formula & symmetry & theory & r²SCAN bandgap including SOC [eV] & lab value \\
\hline
Li$_{3}$Y$_{2}$ScSe$_{6}$ & C2/m, #12 & r2SCAN + SOC & 1.71 & - \\
YAlSe$_{3}$ & Ama2, #40 & r2SCAN + SOC & 2.19 & - \\
K$_{2}$NiP$_{2}$ & Cmcm, #63 & r2SCAN + SOC & 0.72 & - \\
C$_{6}$H$_{12}$N$_{5}$NaO$_{5}$ & P$\bar{1}$, #2 & r2SCAN + SOC & 3.03 & - \\
C$_{18}$H$_{17}$N$_{3}$O$_{2}$ & P$\bar{1}$, #2 & r2SCAN + SOC & 2.28 & - \\
Bi$_{4}$O$_{4}$ICl$_{3}$ & P4mm, #99 & r2SCAN + SOC & 1.54 & Bi4O4ICl3 (alloy, P4/nmm): band gap 2.24 eV (optical absorption edge) \\
BaSrTe$_{4}$ & P4/nbm, #125 & r2SCAN + SOC & 0.59 & - \\
Li$_{2}$Cd$_{3}$Br$_{8}$ & C2/m, #12 & r2SCAN + SOC & 3.25 & - \\